Calculated properties

According to GGA-PBEsol, Fe5Co2Ni (space group I4/mmm) (-1% biaxial strain in the (001) plane) has a DOS near EF (about ±0.2 eV) of 0.887 states/eV per atom, a spin polarization near EF of -63.47 %, a largest local spin magnetic moment μ_spin of 2.640 μ_B, a strain energy per atom of 1.556 meV atom⁻¹ and a mean in-plane stress σ∥ (positive = tensile) of -2.062 GPa.
At the r²SCAN level, Cs2Li2RhO4 (space group Immm) (biaxially strained by +1% in the (001) plane) shows a cell parameter a of 3.550 Å, a b-axis lattice constant of 6.302 Å, a lattice constant c of 13.23 Å, a crystallographic density Dx of 5.011 g/cm3, an average nearest-neighbour interatomic distance of 2.178 Å and a min. Cs–1NN distance of 3.154 Å.
According to HSE, K2NiCl4 (space group I4/mmm) has a net magnetization of 0.29 μB per atom.
At the GGA-PBEsol level, Ta3Mo5 (space group Imm2) (biaxially strained by +2% in the (100) plane) shows a DOS near EF (about ±0.2 eV) of 0.519 states/eV per atom, a strain energy per atom of 18.98 meV atom⁻¹ and a mean in-plane stress σ∥ (positive = tensile) of 9.362 GPa.
At the rev-vdW-DF2 level, C4Cl3CoO4Ge (space group R3) shows a me* of 2.46 mₑ.
According to WC, FeRh2Al3 (space group P4/mmm) (under +5.4% shear between [100] and [001]) has a computed energy band gap of 0.00 eV.
At the r2SCAN+D3(BJ) level, XeF4 (space group I4/m) (at 2 GPa) shows a volume per atom of 14.2 Å³ per atom.
At the HSE level, BiO2 (space group C2/c) shows a computed minimum direct energy gap of 2.352 eV. Measurements on BiO2 (C2/c) find an optical gap of 2.0 eV (monoclinic, powder, UV-Vis diffuse reflectance).
At the sX-LDA level, SbInF6 (space group R-3) (remark: doubtful: it relaxed to a cell whose proportions differ from the given one's by over 8%) shows a me* of 0.50 mₑ.
At the AM05 level, Nb2VMo (space group P4/mmm) shows a DOS near EF (about ±0.2 eV) of 1.166 states/eV per atom and a ⟨vF⟩ of 4.697 10⁵ m/s.
At the PET-OMat-S (machine-learned potential) level, In2AgSb (space group Amm2) (remark: without LO-TO splitting) shows a highest optical phonon frequency at Γ of 132 cm^-1.
According to GGA-PBEsol, Li2CdSn (space group F-43m) has a bulk elastic modulus of 44 GPa.
At the GGA-PBEsol level, NbCo2 (space group P63/mmc) (-1.5% uniaxial strain along [0001]) shows a net magnetization of 0.28 μB per atom.
At the GGA-PBEsol level, ordered CaAl1.5Ga2.5 (space group Amm2) (biaxially strained by +3% in the (010) plane) (remark: doubtful) shows a strain energy per atom of 12.75 meV atom⁻¹.
At the rVV10 level, C20H17ClN2O4 (space group P1) (remark: doubtful) shows a hole effective mass (harmonic mean over directions) of 3.886 mₑ.
At the r2SCAN+rVV10 level, wurtzite MgTe (space group P6_3mc) (under +5.4% shear between [1-100] and [11-20]) shows a hole effective mass (harmonic mean over directions) of 0.562 mₑ, a strain energy per atom of 3.801 meV atom⁻¹ and a shear stress component of 0.675 GPa.
According to r2SCAN+D3(BJ), HfZr2S6 (space group P-31m) has a shear modulus (VRH average) of 26.64 GPa, a modulus of elasticity (Hill average) of 65.04 GPa, a C11 of 147.2 GPa, a C12 of 28.86 GPa and a C13 of 8.56 GPa.
At the PET-MAD-S 1.6 (machine-learned potential) level, ordered Mg0.25Cd0.5Zn0.25S (space group P-42m) shows a bulk elastic modulus of 64 GPa.
According to GGA-PBEsol, AgCu2F4 (space group P-42m) (P = 1 GPa) has a net magnetization of 0.14 μB per atom.
At the HSE level, scheelite-type SrWO4 (-1.5% [110] uniaxial strain) shows a volume per atom of 14.8 Å³ per atom.
According to MACE-MPA-0 (machine-learned potential), Na3Mn2BiO6 (space group C2) (biaxially strained by +2.25% in the (001) plane) has a strain energy per atom of 9.051 meV atom⁻¹ and a mean in-plane stress σ∥ (positive = tensile) of 4.772 GPa.
At the MS2 level, SrCu2GeSe4 (space group P3_221) shows a hole effective mass (harmonic mean over directions) of 0.355 mₑ.
According to MACE-MPA-0 (machine-learned potential), SnSiFe6Ge4 (space group P6/mmm) has a volume per atom of 14.7 Å³ per atom.
At the PET-OMAD-S (machine-learned potential) level, LaSc6AlN8 (space group C2/m) shows a volume per atom of 11.7 Å³ per atom.
According to PET-OMat-S (machine-learned potential), Nb2Ni (space group Fmmm) has a formation energy from the elements of -0.09 eV/atom.
According to revTPSS, Cs2LaYO4 (space group P2/m) has a me* of 0.50 mₑ.
At the DFT-LDA level, AgSnTlS3 (space group Cmcm) shows a photon energy at which the absorption coefficient reaches 10 μm⁻¹ of 1.508 eV, a reflectance R at λ = 589 nm of 44.50 %, an index of refraction at 589 nm of 4.522, an extinction coefficient at 589 nm of 1.448, an index of refraction at 193 nm of 1.367 and an extinction coefficient at 193 nm of 1.786.
At the PET-OMat-S (machine-learned potential) level, SrMgNiPdSi2 (space group Cm) shows a ΔE vs. P2/m order of 11.29 meV atom⁻¹.
At the v2-sregTM level, Cr3Sn (space group Pm-3n) shows a DOS near EF (about ±0.2 eV) of 0.970 states/eV per atom.
At the BEEF-vdW level, Hf2PdO (space group Cmcm) (in the Hf2PdN lattice) shows a DOS near EF (about ±0.2 eV) of 0.392 states/eV per atom.
At the HSE level, TiMoReTe6 (space group P3m1) (remark: doubtful) shows a DOS near EF (about ±0.2 eV) of 0.237 states/eV per atom.
According to DSH, YZnAsO (space group P4/nmm) has a computed energy band gap of 1.88 eV. As measured, YZnAsO (P4/nmm) has a band gap of 1.9 eV (optical).